{"formula": "BaHfCo4P4", "sg": "P4/mmm", "xc": "r2SCAN", "remark": "the magnetic order is undecided", "highest magnetic moment on any atom [μB]": 0.64, "Js [T]": 0.00, "abs(P(EF)) [%]": 0.0, "energy of the lowest non-ferromagnetic order relative to the ferromagnetic state [meV per magnetic atom]": -1}
{"formula": "orthorhombic FeOCl (iron(III) oxychloride)", "sg": "Pmmn, No. 59", "xc": "r2SCAN+rVV10", "highest magnetic moment on any atom [μB]": 3.73, "Js [T]": 0.00, "energy of the lowest non-ferromagnetic order relative to the ferromagnetic state [meV per magnetic atom]": -183}
{"formula": "YCr4Al8", "sg": "I4/mmm", "xc": "r2SCAN", "highest magnetic moment on any atom [μB]": 2.89, "Js [T]": 0.00, "abs(P(EF)) [%]": 0.0, "energy of the lowest non-ferromagnetic order relative to the ferromagnetic state [meV per magnetic atom]": -408}
{"formula": "trigonal HfScSi2V2", "sg": "P-3m1, No. 164", "xc": "r2SCAN", "highest magnetic moment on any atom [μB]": 1.98, "Js [T]": 0.00, "abs(P(EF)) [%]": 0.0, "energy of the lowest non-ferromagnetic order relative to the ferromagnetic state [meV per magnetic atom]": -237}
{"formula": "cubic CrV", "sg": "Pm-3m, No. 221", "xc": "r2SCAN", "highest magnetic moment on any atom [μB]": 1.69, "Js [T]": 0.33, "abs(P(EF)) [%]": 66}
{"formula": "CuTiN2", "sg": "P63/mmc", "xc": "r2SCAN", "highest magnetic moment on any atom [μB]": 0.29, "Js [T]": 0.22, "abs(P(EF)) [%]": 83, "energy of the lowest non-ferromagnetic order relative to the ferromagnetic state [meV per magnetic atom]": 30}
{"formula": "rhombohedral As2NpPu", "sg": "R-3m, No. 166", "xc": "r2SCAN", "remark": "the magnetic order is undecided", "highest magnetic moment on any atom [μB]": 4.85}
{"formula": "tetragonal LaSbZr", "sg": "I4/mmm, No. 139", "xc": "r2SCAN+rVV10", "highest magnetic moment on any atom [μB]": 0.21, "Js [T]": 0.00, "abs(P(EF)) [%]": 0.0, "energy of the lowest non-ferromagnetic order relative to the ferromagnetic state [meV per magnetic atom]": -5}
{"formula": "monoclinic AsSiU2", "sg": "C2/m, No. 12", "xc": "r2SCAN", "highest magnetic moment on any atom [μB]": 2.36, "Js [T]": 0.00, "abs(P(EF)) [%]": 0.0, "energy of the lowest non-ferromagnetic order relative to the ferromagnetic state [meV per magnetic atom]": -31}
{"formula": "ScMg2", "sg": "P63/mmc", "xc": "r2SCAN", "highest magnetic moment on any atom [μB]": 0.33, "Js [T]": 0.09, "abs(P(EF)) [%]": 32, "energy of the lowest non-ferromagnetic order relative to the ferromagnetic state [meV per magnetic atom]": 1}
{"formula": "hexagonal Cr2MgTe3", "sg": "P6_3/mmc, No. 194", "xc": "r2SCAN", "highest magnetic moment on any atom [μB]": 3.84, "Js [T]": 0.63, "abs(P(EF)) [%]": 100, "energy of the lowest non-ferromagnetic order relative to the ferromagnetic state [meV per magnetic atom]": 27}
{"formula": "rutile-type iron dioxide", "xc": "r2SCAN", "highest magnetic moment on any atom [μB]": 2.93, "Js [T]": 0.00, "energy of the lowest non-ferromagnetic order relative to the ferromagnetic state [meV per magnetic atom]": -198}
{"formula": "tetragonal As4EuNdNi3", "sg": "P4mm, No. 99", "xc": "r2SCAN", "remark": "4f moments left out", "highest magnetic moment on any atom [μB]": 6.67, "Js [T]": 0.00, "abs(P(EF)) [%]": 0.0, "energy of the lowest non-ferromagnetic order relative to the ferromagnetic state [meV per magnetic atom]": -10}
{"formula": "CdI2-type manganese(IV) oxide", "xc": "r2SCAN+U", "highest magnetic moment on any atom [μB]": 2.71, "Js [T]": 1.05, "energy of the lowest non-ferromagnetic order relative to the ferromagnetic state [meV per magnetic atom]": 1, "measured": "MnO2 (P42/mnm): ordered moment 2.34 μB (for Mn)"}
{"formula": "orthorhombic Li2O12Ta3W", "sg": "Cmm2, No. 35", "xc": "r2SCAN", "remark": "the magnetic order is undecided", "highest magnetic moment on any atom [μB]": 0.08, "Js [T]": 0.00, "abs(P(EF)) [%]": 8, "energy of the lowest non-ferromagnetic order relative to the ferromagnetic state [meV per magnetic atom]": 1}
{"formula": "orthorhombic EuN2Ti", "sg": "Pmmn, No. 59", "xc": "r2SCAN", "highest magnetic moment on any atom [μB]": 6.58, "Js [T]": 1.46, "abs(P(EF)) [%]": 81, "energy of the lowest non-ferromagnetic order relative to the ferromagnetic state [meV per magnetic atom]": 6}
{"formula": "orthorhombic C2FeTh", "sg": "Amm2, No. 38", "xc": "r2SCAN", "highest magnetic moment on any atom [μB]": 1.43, "Js [T]": 0.00, "abs(P(EF)) [%]": 0.0, "energy of the lowest non-ferromagnetic order relative to the ferromagnetic state [meV per magnetic atom]": -108}
{"formula": "tetragonal AcSiZn", "sg": "I4_1md, No. 109", "xc": "r2SCAN", "highest magnetic moment on any atom [μB]": 0.08, "Js [T]": 0.06, "abs(P(EF)) [%]": 37}
{"formula": "Heusler Rh2SnTi", "xc": "r2SCAN", "remark": "the magnetic order is undecided", "highest magnetic moment on any atom [μB]": 0.35, "Js [T]": 0.18, "abs(P(EF)) [%]": 2, "energy of the lowest non-ferromagnetic order relative to the ferromagnetic state [meV per magnetic atom]": 3}
{"formula": "orthorhombic Ce2Ni7PRh", "sg": "Amm2, No. 38", "xc": "r2SCAN", "remark": "the magnetic order is undecided", "highest magnetic moment on any atom [μB]": 0.09, "Js [T]": 0.00, "abs(P(EF)) [%]": 12, "energy of the lowest non-ferromagnetic order relative to the ferromagnetic state [meV per magnetic atom]": 0.0}
{"formula": "Ca18CrS19", "sg": "P-1", "xc": "r2SCAN", "remark": "the magnetic order is undecided", "highest magnetic moment on any atom [μB]": 3.59, "Js [T]": 0.05, "energy of the lowest non-ferromagnetic order relative to the ferromagnetic state [meV per magnetic atom]": 0.0}
{"formula": "α-manganese monoarsenide", "xc": "r2SCAN", "highest magnetic moment on any atom [μB]": 3.73, "Js [T]": 1.23, "abs(P(EF)) [%]": 7, "energy of the lowest non-ferromagnetic order relative to the ferromagnetic state [meV per magnetic atom]": 75, "measured": "ordered moment 3.5 μB (NiAs type, powder, for Mn, 130 K, magnetic form factor extrapolated to zero scattering vector, neutron diffraction), saturation magnetisation 0.842 T (298 K)"}
{"formula": "ZrNi4As2", "sg": "P42/mnm", "xc": "r2SCAN", "remark": "the magnetic order is undecided", "highest magnetic moment on any atom [μB]": 0.13, "Js [T]": 0.07, "abs(P(EF)) [%]": 9, "energy of the lowest non-ferromagnetic order relative to the ferromagnetic state [meV per magnetic atom]": 1}
{"formula": "orthorhombic PdScY2", "sg": "Pnma, No. 62", "xc": "r2SCAN", "remark": "the magnetic order is undecided", "highest magnetic moment on any atom [μB]": 0.08, "Js [T]": 0.05, "abs(P(EF)) [%]": 10, "energy of the lowest non-ferromagnetic order relative to the ferromagnetic state [meV per magnetic atom]": 3}